First-principles data

When BaS2 (C2/c) is measured, the volume is 29.04 Å³/atom (diffraction). At the r2SCAN+rVV10 level, BaS2 (barium disulfide) (space group Immm) shows a mean atomic volume of 30 A^3/atom.

At the DFT (r2SCAN) level, BaGa2Ge2O8 (space group P21/c) shows an energy spacing of the two uppermost valence bands of 0.00 eV.

At the r2SCAN+rVV10 level, Y4SnTe2S (space group Imma) shows a real part of the relative permittivity at 633 nm of 3.9 and an imaginary part of the dielectric function at 633 nm of 8.5.

At the r2SCAN+U level, Fe3SnV2(PO4)6 (space group P1) shows a mean Bader basin volume V_Bader of Fe of 7.5 Å^3, a mean Bader basin volume V_Bader of Sn of 9.5 Å^3, a mean Bader basin volume V_Bader of V of 10.4 Å^3, a mean Bader basin volume V_Bader of P of 2.8 Å^3 and a mean Bader basin volume V_Bader of O of 15.2 Å^3.

According to r2SCAN+rVV10, Ba2CuO2I (space group P21/m) has a C46 of -0.8 GPa.

According to DFT (r2SCAN), ZnTiNb2O8 (space group P2) has a formation enthalpy of -2.8 eV per atom.

According to DFT (r2SCAN), TiTa5Nb6 (space group Immm) has a plasma energy ħω_p of 6.81 eV, a root-mean-square Fermi velocity of 4.63 ×10⁵ m/s, a product of resistivity and mean free path of 5.29 ×10⁻¹⁶ Ω m², a minimum plasma energy ħω_p of 6.17 eV, a Drude plasma energy (maximum over directions) of 7.42 eV and a resistivity scaling figure of merit ρλ for the best axis of 4.37 ×10⁻¹⁶ Ω m².

According to DFT (r2SCAN), Pt9AuGa2 (space group P4/mmm) has a mean atomic volume of 15 A^3/atom.